Simulation summary

## Li3ScTi4Co2Ni3Ge5 (P1)
r²SCAN+rVV10 results
modulus of rigidity (G): 94 GPa
modulus of elasticity: 232 GPa

## K$_4$Cu$_3$O$_2$(BO$_3$) (#11), temperature: 300
r²SCAN+U results
four-phonon contribution to the total scattering rate of heat-carrying phonons at room temperature (BTE, r2SCAN+U): 28.4 %
thermal-conductivity-weighted median phonon mean free path Λ$_{50}$ at room temperature (Boltzmann transport, r2SCAN with Hubbard U): 12.4 nm

## (SF3)(BF4) (I23)
r²SCAN+rVV10 results
atomic volume: 25 Å³ per atom
experiment: (SF3)(BF4) (Pnma): volume = 13.77 Å³/atom (diffraction)

## Ag3TaS4 (P-43m), gap: HSE06, wavelength: 193, period: 100, width: 30, height: 150
r²SCAN with the gap of HSE06, with independent particles results
Re(ñ) of the film at 193 nm: 1.94
k (film, λ = 193 nm): 1.05

## Sn$_2$Ge$_3$SiO$_{12}$ (#35)
MPB, on r²SCAN with the gap of HSE06 results
shortest wavelength with anomalous dispersion in a waveguide: 528 nm

## CuTaO$_3$ (#167)
r²SCANh results
formation energy from the elements: -2.3 eV atom⁻¹

## La$_2$Pt$_2$O$_7$ (#227)
r2SCAN meta-GGA results
formation energy from the elements: -2.1 eV atom⁻¹

## Mo$_4$N$_2$H (#160)
DFT (PBEsol) results
atomic volume: 10 Å³ per atom

## YScTe$_3$Se (#2)
r2SCAN meta-GGA results
density ρ: 5.58 g/cm³
formation energy with respect to competing phases: 67 meV atom⁻¹
E$_{coh}$: 4.30 eV atom⁻¹

## AlB$_3$O$_6$ (#62)
r2SCAN meta-GGA results
atomic volume: 11 Å³ per atom

## Ti$_7$NbN$_8$ (#194), (10$\bar{1}$3) slab
r2SCAN meta-GGA results
surface energy: 2.6 J m⁻²

## GaHfMo$_3$O$_8$ (#186)
r²SCAN+U results
magnetic moment per atom: 0.0 μB per atom

## PaPo2Te3 (Cmcm), (010) surface
r²SCAN+rVV10 results
surface energy: 0.1 J m⁻²

## LiTaN$_2$ (#122)
r2SCAN meta-GGA results
formation energy from the elements: -1.2 eV atom⁻¹

## ZnSi$_5$As$_2$ (#115), temperature: 300, mass of: Si, mass: 72.6
Boltzmann equation in r²SCAN, with Si's mass set to 72.6 results
average lattice thermal conductivity at room temperature (BTE, r2SCAN) with the atomic mass of one element changed: 30.87 W/m·K
lattice thermal conductivity along the most conductive direction at room temperature (BTE, r2SCAN, atomic mass of one element changed): 35.02 W/m·K
lowest directional κ$_L$ at room temperature (r2SCAN, phonon BTE, mass of one element altered): 22.59 W/m·K
κ$_{lat}$ anisotropy ratio (max/min) at room temperature from the r2SCAN phonon BTE with mass substitution on a single element: 1.55
orientationally averaged lattice thermal conductivity κ$_l$ at room temperature with monoisotopic elements and mass substitution on one species (Peierls–Boltzmann equation, r2SCAN): 32.09 W/m·K
average phonon linewidth-to-frequency ratio at room temperature from the r2SCAN Boltzmann transport equation with the mass of one element modified: 0.45 %

## ErHSe (P-6m2)
HSE06 hybrid DFT results
maximum directional lattice thermal conductivity κ$_{lat}$ at room temperature (BTE with HSE06 force constants): 21.71 W/m·K

## TaNiB$_2$ (#12)
DFT (PBEsol) results
formation energy from the elements: -0.7 eV atom⁻¹

## CeHf3O8 (P-1), (102) surface
r2SCAN meta-GGA results
surface energy: 1.3 J m⁻²

## DyPaNi$_2$B$_8$ (#26)
r2SCAN meta-GGA results
formation energy from the elements: -0.6 eV atom⁻¹

## CaV$_2$O$_6$ (#12), (001) slab
r2SCAN meta-GGA results
surface energy: 0.4 J m⁻²

## Mg$_2$VO$_3$ (#164), temperature: 300
r²SCAN+U results
four-phonon contribution to the total scattering rate of heat-carrying phonons at room temperature (BTE, r2SCAN+U): 9.4 %
thermal-conductivity-weighted median phonon mean free path Λ$_{50}$ at room temperature (Boltzmann transport, r2SCAN with Hubbard U): 27.2 nm
enhancement of lattice thermal conductivity by isotopic purification at room temperature (r2SCAN+U): 7.7 %

## YGe$_2$Si$_6$O (#166)
r2SCAN meta-GGA results
atomic volume: 20 Å³ per atom

## WB$_2$S$_4$ (#156)
r²SCAN+rVV10 results
formation energy from the elements: -0.7 eV atom⁻¹

## K$_2$Na$_2$Sr$_2$Hg$_2$BiSbAs$_2$ (#6)
HSE06 with spin-orbit coupling results
HSE06 spin splitting at the conduction band minimum: 243 meV
HSE06 k-linear spin-splitting coefficient at the CBM: 4.89 eV Å
HSE06 Rashba fraction of the CBM spin texture: 48 %
single-axis share of the spin texture at the conduction band minimum in HSE06: 100 %
HSE06 overall share of conduction-band-edge spins along a single axis: 100 %
HSE06 VBM valley splitting: 0.000 meV